Within DD-RSH-CAM, ordered Cd0.25Zn0.75S (I-42m) is found to have a theoretical band gap of 3.51 eV. Experiment gives Cd0.25Zn0.75S (alloy, P63mc) a band gap of 3.2 eV (film, optical absorption).
Within WC, TaPd (P4/nmm) (+2% uniaxial strain along [100]) is found to have a theoretical band gap of 0.00 eV.
Within HSE06, CdMnTe2 (Cm) is found to have a theoretical band gap of 2.10 eV. Experiment gives CdMnTe2 (alloy, F-43m) a band gap of 2.2 eV (293 K, optical absorption edge).
Within HSE06, Pt2CuZn (Fm-3m) is found to have a theoretical band gap of 0.00 eV.
Ag9Au (Pmmm) was studied in r2SCAN, where its theoretical band gap equals 0.00 eV.
Within GW (G0W0 from HSE06), BaNaAlF6 (P312) (at 1.5 GPa) is found to have a theoretical band gap of 11.39 eV.
CH3N3O2S (P-1) (+3% uniaxial strain along [001]) was studied in DD-r2SCANH, where its theoretical band gap equals 8.31 eV.
Li4IrO4 (I4/m) was studied in HISS (remark: not the ground state), where its theoretical band gap equals 2.94 eV.
tantalum arsenide (I41md) was studied in HSEsol, where its theoretical band gap equals 0.00 eV.
N (Cmcm) (at 4.5 GPa) was studied in vdW-DF3-opt1, where its theoretical band gap equals 6.22 eV. Experiment gives N2 (Pa-3) an optical gap of 8.5 eV (film, 6 K, VUV absorption).
Ta2WNbSe8 (P-6m2) was studied in HSE06+D3(BJ), where its theoretical band gap equals 0.00 eV.
Within HSE06, Ti2MnIr2PdAl2 (P-4m2) (+2.4% biaxial strain in the (001) plane) is found to have a theoretical band gap of 0.00 eV.